Computed values

Within LDA, SnHfO3 in P21/m (remark: doubtful) is found to have a conduction-band effective mass of 1.12 m0.
MgCdCa2O4 in R3m was studied in r²SCAN, where its volume equals 16 Å³/atom.
Within HISS, Sr₂Cr₃As₂O₂ in #119 is found to have a density of states within about 0.2 eV of the Fermi energy of 0.227 states/eV per atom, an electron spin polarization in an energy window around E_F of 32.58 % and a maximum atom-resolved spin moment of 3.807 μB. Experimentally, Sr2Cr3As2O2 (I4/mmm) has an ordered moment of 3.1 μB (for Cr, 4 K, neutron powder diffraction).
CdSb₂ in #98 was studied in r²SCAN, where its elastic tensor component C33 equals 64.14 GPa, its elastic tensor component C44 equals 25.35 GPa and its polycrystalline Poisson's ratio ν (Hill average) equals 0.293.